First-principles data

ordered Cd$_{0.25}$Hg$_{0.25}$Zn$_{0.5}$S (space group P3m1); PBEsol; stiffness matrix element C13: 47.39 GPa; stiffness matrix element C33: 127.7 GPa; stiffness matrix element C44: 19.70 GPa; Hill-averaged Poisson ratio: 0.348; longitudinal sound velocity v$_l$ (polycrystalline): 4.263 km/s; polycrystalline shear wave velocity: 2.057 km/s
TiSSe (space group P3m1); PBE+D3(BJ); stiffness matrix element C13: 15.06 GPa; stiffness matrix element C33: 52.67 GPa; stiffness matrix element C44: 20.31 GPa
PtSn$_2$ (space group P$\bar{3}$m1); PBE+D3(BJ); stiffness matrix element C13: 66.48 GPa; stiffness matrix element C33: 126.5 GPa; stiffness matrix element C44: 34.26 GPa; Hill-averaged Poisson ratio: 0.359; longitudinal sound velocity v$_l$ (polycrystalline): 3.041 km/s; polycrystalline shear wave velocity: 1.428 km/s
AlB2-type magnesium diboride (space group P6/mmm); LDA; stiffness matrix element C13: 48.30 GPa; stiffness matrix element C33: 272.2 GPa; stiffness matrix element C44: 82.80 GPa; Hill-averaged Poisson ratio: 0.181; longitudinal sound velocity v$_l$ (polycrystalline): 11.02 km/s; polycrystalline shear wave velocity: 6.880 km/s [measured: Poisson's ratio 0.183 (ceramic, resonant ultrasound spectroscopy)]
Mg2SnSe3 (space group P-3m1); PBE; stiffness matrix element C13: 37.98 GPa; stiffness matrix element C33: 98.42 GPa; stiffness matrix element C44: 36.57 GPa; Hill-averaged Poisson ratio: 0.263; longitudinal sound velocity v$_l$ (polycrystalline): 4.533 km/s; polycrystalline shear wave velocity: 2.571 km/s
NiPdSi$_2$ (space group P4mm); PBEsol; stiffness matrix element C13: 135.5 GPa; stiffness matrix element C33: 334.0 GPa; stiffness matrix element C44: 101.2 GPa; Hill-averaged Poisson ratio: 0.389
LiNiO$_2$ (lithium nickel dioxide) (space group P4/mmm); vdW-DF; stiffness matrix element C13: 83.06 GPa; stiffness matrix element C33: 382.8 GPa; stiffness matrix element C44: 101.3 GPa; Hill-averaged Poisson ratio: 0.261; longitudinal sound velocity v$_l$ (polycrystalline): 7.409 km/s; polycrystalline shear wave velocity: 4.215 km/s
ordered Al$_2$BiAs$_{0.5}$Sb$_{0.5}$ (space group P$\bar{4}$2m); r2SCAN; stiffness matrix element C13: 39.18 GPa; stiffness matrix element C33: 83.61 GPa; stiffness matrix element C44: 40.14 GPa; Hill-averaged Poisson ratio: 0.255; longitudinal sound velocity v$_l$ (polycrystalline): 4.307 km/s; polycrystalline shear wave velocity: 2.470 km/s
ordered Mg$_{0.5}$Zn$_{0.5}$Se (space group P6$_3$mc); LDA; stiffness matrix element C13: 40.19 GPa; stiffness matrix element C33: 102.3 GPa; stiffness matrix element C44: 16.26 GPa
GaB5P6 (space group P31m); PBE; stiffness matrix element C13: 30.25 GPa; stiffness matrix element C33: 378.1 GPa; stiffness matrix element C44: 105.9 GPa
alpha-Ti (space group P63/mmc); PBE; stiffness matrix element C13: 75.25 GPa; stiffness matrix element C33: 189.5 GPa; stiffness matrix element C44: 43.47 GPa [measured: C13 68 GPa (hcp, 4 K), C33 181 GPa (α (hcp), single crystal, 298 K), C44 46.7 GPa (hcp)]
InO$_3$Sc (space group R3c); PBE; stiffness matrix element C13: 106.1 GPa; stiffness matrix element C33: 221.2 GPa; stiffness matrix element C44: 67.47 GPa; Hill-averaged Poisson ratio: 0.315; longitudinal sound velocity v$_l$ (polycrystalline): 6.797 km/s; polycrystalline shear wave velocity: 3.531 km/s